First-principles data

Formula  Symmetry  Case  Functional  Remark  Result  measured
Al2PtLi  Fm-3m  -  DFT-PBEsol  -  unit cell dimension a 6.038 angstrom  a = 5.991 Å (diffraction)
(CH3)3CN* on Si-terminated tetragonal WSi2(112)  -  1.24 nm² of surface per periodic cell  r²SCAN+rVV10//rev-vdW-DF2  not checked against measurements; the surface itself rearranges; may be far too high, as forms that rebuild the surface were set aside  average formation energy per adsorbate at a coverage of 4.8 nm⁻², relative to gas-phase CH4, NH3 and H2 3.29 eV  -
diamond cubic Si  Fd-3m  interstitial Al, charge +2, spin 1/2, about Td symmetry, nucleus: Si with 4 Si at 2.36 to 2.43 Å and 1 Al at 2.48 Å, 2.48 Å from the atom with the most spin, mean of 4 alike  DD-PBE0 on HSE06 geometries  the isotropic part lacks core polarization  isotropic hyperfine interaction with the ²⁹Si nucleus -56.6 MHz; b(²⁹Si) (A∥ = a + 2b) 0.39 MHz  -
the aqueous cleavage of the Si-O bond of Si(OSiH3)(OH)2-OSiH3 (a cluster model of SiO2) by water (helped by ethylenediamine)  -  3 further explicit waters, etchant at 1 mol/L, associative path  ωB97M-V/SMD//B3LYP-D4  this method missed its lab check  relative Gibbs energy of the pre-reactive complex (25 °C, separated reactants as zero) -0.9 kJ/mol; free energy of activation from the separated reactants to the first transition state at 25 °C (Si–O bond formation with 2 hydrogen transfers) 46.3 kJ/mol; free energy ΔG of the reaction intermediate referenced to infinitely separated reactants (adduct, 25 °C) 22.4 kJ/mol; ΔG‡(TS2) with respect to the separated reactants for Si–O bond scission at 25 °C 52.1 kJ/mol; free energy of the product complex with respect to the isolated reactants at 25 °C 9.2 kJ/mol  -
Cu substituted at the Ni position in non-crystalline Ni50Zr50  -  mean across local environments, one per site  DFT (r2SCAN)  not checked against measurements; a learned potential made the glass; only 1 site gave a value; sites were chosen for an easy hop of the host's atom  vacancy binding energy, E_b, with a neighbouring Ni vacancy (positive if attractive) -0.01 eV; energy barrier for hopping into an adjacent Ni vacancy 0.55 eV  -
H2O2 + SiF(OH)3 reaction yielding HF + Si(OH)3(OOH) in water  -  undissociated solutes at 1 mol L⁻¹ in pure water, no explicit solvent molecules  ωB97M-V/SMD//B3LYP-D4  checked against only a few measurements; the continuum hydrates HF too weakly  Gibbs free energy change for the reaction at 25 °C 57.9 kJ/mol; change in electronic energy on reaction 54.8 kJ/mol  -
(11-23) twin boundary in corundum Al2O3  -  -  DFT-PBEsol  from thin grains and few k-points, so it can be tenths of an eV off; the two grains' band edges are offset, which narrows the gap  highest filled level measured from the bulk valence band maximum 0.79 eV; lowest empty level relative to the bulk CBM -0.15 eV  -
zinc-blende indium arsenide  F-43m  B_As center, charge state -2  hybrid DFT (HSE06)  -  direction-independent on-site spring constant k of boron 11.6 eV/Å²  -
amorphous Ga-Zn-O with Ga:Zn = 2:1  -  O atom (bonded to 2 Ga and 1 Zn; 3.02 Å from the defect) at an O vacancy holding one H (charge +1; as H on metal; the missing O was bonded to 3 Ga; nearest metals Ga at 1.9 Å, Ga at 2.4 Å, Ga at 2.6 Å, Ga at 3.0 Å and Zn at 3.3 Å)  HSE06 on r²SCAN geometries  such values missed their lab check; a learned potential made the glass; includes a lasting rearrangement of the glass  electric quadrupole coupling constant C_Q of the O-17 nucleus -5.52 MHz  -
gaseous GeF2Br2  -  name: dibromodifluorogermane  ωB97X-D3(BJ)  -  center-to-ligand Ge-F separation 1.712 angstrom; center-to-ligand Ge-Br separation 2.242 angstrom; bond angle ∠(Br–Ge–Br) 114 deg; min ∠Br-Ge-F 109 deg; ∠(Br–Ge–F)_max 110 deg; bond angle ∠(F–Ge–F) 105 deg  -
gas-phase dissociation SiH(OEt) → SiH + OEt  -  -  r²SCAN-D4//ωB97X-D3(BJ)  not checked against measurements; a structure keeps a stray imaginary mode  bond dissociation energy at 0 K 4.39 eV  -
NH2/NH-terminated β-Si3N4(0001) with 6.0 NH2 nm⁻² and 6.0 NH nm⁻²  -  surface Si atom (bonded to 3 N, and to O of the adsorbate; 1.4 Å below the adsorbate-free surface's top heavy atom) beside reacted MeCHO (turned into C2H6NO (with NH2 from the slab, on Si)), surface concentration Γ = 0.67 nm⁻²  HSE06 ΔSCF on r²SCAN+rVV10 geometries  its lab check passed, but had no case like this; other products may be lower  Si 2p3/2 binding energy (referenced to the vacuum level of the adsorbate-free surface, calibrated to one measured line) 105.01 eV; ΔBE(Si 2p3/2) vs. the substrate peak 0.33 eV  -
amorphous Ga2O3  -  O atom (of a hydroxyl; neighbours Ga at 1.89 Å (which has 4 O), Ga at 1.99 Å (5 O); H at 0.985 Å; 0.98 Å from the defect) at interstitial H (charge +1; as a hydroxyl; nearest metals Ga at 2.4 Å, Ga at 2.5 Å, Ga at 2.8 Å, Ga at 3.3 Å and Ga at 3.3 Å), broadening width 1 eV, energies corrected to reproduce the experimental peak in ZnO  r²SCAN with a full core hole  such values missed their lab check; a learned potential made the glass; includes a lasting rearrangement of the glass  O K-edge XANES onset energy at σ = 0.25 Mb 534.51 eV; centroid energy of the O K-edge absorption spectrum between 528 and 548 eV 539.80 eV; O K-edge XANES peak energy (peak 1 of 3) 536.8 eV; energy of the 2nd of 3 maxima in the oxygen K-edge X-ray absorption spectrum 539.1 eV; oxygen K-edge NEXAFS peak position (3rd peak out of 3) 546.8 eV  -
amorphous Si2N2O surface terminated with 1.7 NH2, 3.4 OH and 3.4 NH groups per nm²  -  reaction O-[C3H9Si]* + HfCl4 → O-HfCl3* + [C3H9Si]Cl at a full inhibitor layer of (dimethylamino)trimethylsilane (bound by SiMe3(NMe2) + H* → SiC3H9* + C2H7N; 2.5 per nm²), less one molecule per cell,, cell footprint 1.18 nm²  r²SCAN+rVV10  one patch of a glass that a learned potential made; the slab has a lower form  Si–Cl distance of the forming or breaking bond in the activated complex 2.55 angstrom; Hf–O distance of the forming or breaking bond in the activated complex 2.11 angstrom; Si–O distance of the forming or breaking bond in the activated complex 2.22 angstrom; Hf–Cl distance of the forming or breaking bond in the activated complex 2.47 angstrom  -
α-cristobalite SiO2(101) with 4.9 F per nm²  -  etch step (*O)2SiF2 + HF(g) → (*O)SiF3 + *OH (HF breaking the Si-O back bond; once the site has reacted with 1 HF), 1.63 nm² cell  r²SCAN+rVV10  this method missed its lab check on barriers  activation energy from the adsorbed state 1.07 eV; energy of the transition state with respect to the infinitely separated reactants 0.80 eV; reverse barrier 1.08 eV; overall forward barrier (maximum energy rise between any two states in reaction order) 1.07 eV  -
cobalt disilicide  -  A step (close-packed, with a square microfacet) on the (111) surface, cubic fluorite, unreconstructed, terrace termination: full Si-Co-Si layer, step height: one layer, vicinal plane: (335), terrace width: 11.9 Å, edge: second lowest in PBEsol energy at midpoint μ, least coordinated edge atom: Si (CN 5), edge composition: stoichiometric  r²SCAN+rVV10 on rescaled PBEsol geometries  this method missed its lab check  ledge formation energy per edge repeat unit 1201 meV; step energy per unit length 320.1 meV/Å  -
interstitial O near the interface of amorphous HfO2 on amorphous SiO2  -  2.2 Å into the amorphous SiO2 from interface 2, bonded to 1 O + 1 Si at charge 0, bonded to 1 Hf + 1 Si at charge -2  hybrid DFT (HSE06)  one site in one model; the defect moves or rebonds away from this site  net spin moment of the cell at charge -1 1 μ_B; shortest bond length of the O atom, to Si, charge state -1 1.697 angstrom; q_IAO(O), charge state -1 -0.88 e; largest local magnetic moment by Hirshfeld analysis, on O, charge state -1 0.49 μ_B  -
reactant complex of the gas-phase oxygen transfer RhCl(PF3) + N2O → RhOCl(PF3) + N2  -  triplet multiplicity  PW6B95-D3(BJ)//ωB97X-D3(BJ)  not checked against measurements  enthalpy at 298 K with respect to the infinitely separated reactants -23.4 kJ/mol  -
amorphous CaMgSi2O6  -  reaction Ca-O + H2O → Ca-OH + H-O of one molecule with one Ca-O bond, at one 2.45 Å bond picked for a low transition state and for a low product, with the attacked Ca bonded to 5 O, and the leaving O to 1 Si, 1 Mg and 1 Ca at angles of 98° and 137° to the bond  r²SCAN+rVV10  a learned potential made the glass; other bonds change too  ZPE correction to the energy of the unreacted molecule next to the bond (relative to the free gas and bare glass) 0.09 eV; zero-point contribution to the energy of reaction (referenced to the isolated molecule and pristine glass) 0.13 eV  -
Si3Ge (P-4m2) with Sn on 3.12% of the Ge sites (3.8×10²⁰ cm⁻³)  -  ordered alloy, periodic array of neutral dopants, at the undoped r2SCAN lattice, no spin-orbit coupling  TASK on r²SCAN geometries  not checked against measurements  energy of the conduction valley at 0.33 of the way from Γ to Z relative to the band edge (undoped host) 0.254 eV; change on doping in the energy of the conduction valley at 0.33 of the way from Γ to Z relative to the band edge 0.006 eV  -
amorphous In-Ga-Zn oxide (In:Ga:Zn = 5:1:3)  -  O atom (neighbours Zn at 1.91 Å (which has 4 O), Zn at 2.00 Å (4 O), Zn at 2.03 Å (5 O), In at 2.12 Å (5 O)), defect-free, quenched sample 1, 1 eV broadening, energy scale calibrated to ZnO's measured peak  r²SCAN with half a core hole  such values missed their lab check; a learned potential made the glass  O K-edge XANES onset energy at σ = 0.25 Mb 531.99 eV; centroid energy of the O K-edge absorption spectrum between 528 and 548 eV 538.88 eV; O K-edge XANES peak energy (peak 1 of 3) 536.8 eV; energy of the 2nd of 3 maxima in the oxygen K-edge X-ray absorption spectrum 538.5 eV; oxygen K-edge NEXAFS peak position (3rd peak out of 3) 544.4 eV  -
tungsten carbide  P-6m2  randomly placed H atoms on C sites, C-site fraction 12%, overall site fraction 5.9/100, no phonons, direction-averaged  PBEsol + Kubo-Greenwood  not checked against measurements; the extrapolation to zero broadening is over 20% unsure  residual (zero-temperature) resistivity 115 μΩ-cm; residual resistivity per unit defect concentration 20 μΩ cm per % of sites  -
isolated neutral Cs–Ir atom pair  -  spin-polarized (unrestricted), lowest state found  scalar-relativistic CCSD(T)  unlike r2SCAN's  number of excess majority-spin electrons at a distance of 2.2 Å 0.00  -
SiO2 on 4H-SiC(11-20)  -  O atom (bonded to 2 Si at 1.62 to 1.64 Å with an angle of 132°; 4.3 Å from the defect's centre; 5.4 Å into the amorphous SiO2 from the interface) at an O vacancy (charge +2; 4.0 Å into the amorphous SiO2 from the interface) in a stack  PBEsol ΔSCF on HSE06 geometries  atoms' shifts narrowly missed their lab check; one small model of the interface  final-state contribution to the O 1s core-level shift relative to the same atom without the defect -0.05 eV  -
gaseous Ti(OMe)3(OEt)  -  -  PBE0-D3(BJ)  -  dipole moment μ 1.90 D; HOMO level -7.52 eV; calculated HOMO–LUMO gap 6.87 eV; zero-point energy (ZPE) 512.0 kJ/mol; absolute entropy at 298 K (standard state) 551 J/(mol K); harmonic wavenumber of the strongest infrared band 1189 cm^-1  -
elementary step SiCl2F* → SiCl2* + F* on the Si-terminated (011) surface of IrSi (axes b < a < c)  -  -  harmonic transition-state theory on r²SCAN+rVV10//rev-vdW-DF2  the same calculation in rev-vdW-DF2 missed its lab check on barriers  log10 of the forward rate coefficient in s⁻¹ at 200 °C 9.0; log10 of the forward rate coefficient in s⁻¹ at 300 °C 9.6; log10 of the forward rate coefficient in s⁻¹ at 400 °C 10.0; log10 of the backward rate constant in site⁻¹ s⁻¹ at 300 °C and unit coverages 4.5  -
ZrO2:Ba (Pca2₁, 3.12% cation-site substitution, 1.56% of O sites vacant for charge balance)  -  uniform cation-plane-crossing switching path through Pbcm (oxygen crosses), (111) film, ε_biax = -2%, one quasirandom Zr31BaO63 cell  r²SCAN+rVV10  -  V‡ per cation site 32.98 Å³; calculated bandgap (at the transition state) 3.96 eV  -
the reaction BHI* → BH* + I* on Mo(110)  -  -  RPBE//rev-vdW-DF2  not checked against measurements  reaction energy with each species adsorbed separately -0.92 eV  -
C at the asymmetric 52.2° grain boundary (3 -4 0)/(2 -11 10) (Σ75) in fcc Cu  -  lowest arrangement found, 8.34 solute atoms per nm²  DFT-PBEsol  not checked against measurements; the solute changed the boundary's structure; a lower structure may exist  E_seg relative to the most stable site in bulk Cu, averaged per solute atom (negative if bound) -1.34 eV  -
amorphous oxide with a metal composition of In:Ga:Zn = 2:1:2  -  In atom (neighbours O at 2.04, 2.06, 2.16 and 2.27 Å; H at 1.80 Å; nearest metal Zn at 2.78 Å; 1.8 Å from the defect) at interstitial H (charge -1; as H on metal; nearest metals In at 1.8 Å, Zn at 1.8 Å, In at 3.0 Å, Zn at 3.1 Å and Zn at 3.2 Å)  LAK on r²SCAN geometries  such values missed their lab check, which had only other elements; a learned potential made the glass; usually not the lowest form at this charge  quadrupole coupling constant C_Q of ¹¹⁵In -184 MHz; quadrupolar asymmetry 0.59  -
isolated neutral Al–Cu atom pair  -  spin-polarized (unrestricted), lowest state found  scalar-relativistic MP2  unlike r2SCAN's  number of excess majority-spin electrons at a distance of 0.8 Å 4; number of excess majority-spin electrons at a distance of 1.4 Å 0.00  -
vacancy-compensated HfO2:Sr (space group P42/nmc, 6.25 at.% Sr on a cation basis, 3.12% of O sites empty, dopants successively filling neighboring cation planes ⊥ b of the polar phase)  -  no external stress, supercell composition Hf30Sr2O62  r²SCAN+rVV10  the tetragonal cell is distorted, and is tetragonal only on average  mean net Bader charge of Sr 1.61 e; mean net Bader charge of Hf 2.73 e; mean net Bader charge of O -1.37 e  -